Computed values

formula & symmetry & system & experiment & theory & result \\
\hline
Tl$_{2}$Cu$_{2}$SnS$_{4}$ & Ibam, No. 72 & - & volume 22.58 Å³/atom (175 K, diffraction) & HSEsol & volume 22.2 Å³/atom \\
Bi$_{6}$TeO$_{12}$ & R$\bar{3}$, No. 148 & - & - & r²SCAN & shear modulus 26 GPa; Young's modulus 69 GPa \\
Ag3TeS & P-1 & - & - & r²SCAN & magnetic moment 0.00 μB/atom \\
W & Pm$\bar{3}$n, No. 223 & - & - & GGA-PBEsol & formation energy 0.10 eV/atom \\
CrTiO$_{4}$ & Cmmm, No. 65 & - & - & a search for hops corrected in HSE06 (with a learned potential, which alone relaxed some or all structures) & migration barrier for interstitial H along the easiest path, by HSE06 0.693 eV \\
CoNi3Ge8 & Pm-3m & (221) surface, no spin & - & RPBE & surface energy 0.68 J/m2 \\
CdAs$_{2}$ & I4$_{1}$22, No. 98 & - & band gap 1.0 eV (298 K), density 5.8 g/cm³ (directly measured) & r2SCANh & calculated least direct gap 1.60 eV; calculated band gap with spin-orbit coupling 1.07 eV; density 5.75 g/cm³; energy above competing phases -32 meV/atom \\
(01$\bar{2}$)-oriented Hf$_{14}$ZrTaO$_{32}$ surface & P1, No. 1 & - & - & r²SCAN & surface energy 1.53 J/m2 \\
ZnIn$_{2}$Te$_{4}$ & I$\bar{4}$, No. 82 & - & density 5.82 g/cm³ (thiogallate) & r2SCAN+rVV10 & density 5.72 g/cm³; energy above competing phases -17 meV/atom; cohesive energy 2.90 eV/atom \\
Li$_{2}$Gd$_{2}$Sb$_{2}$Se$_{9}$ & Pbam, No. 55 & - & - & r2SCAN+rVV10 & formation energy -1.09 eV/atom \\
Al2BiS4 & P4/nnc & - & - & HSE & calculated least direct gap 3.46 eV; calculated band gap with spin-orbit coupling 2.38 eV \\
Lu7ScTa8O32 & C2 & - & - & r2SCANh & formation energy -3.54 eV/atom \\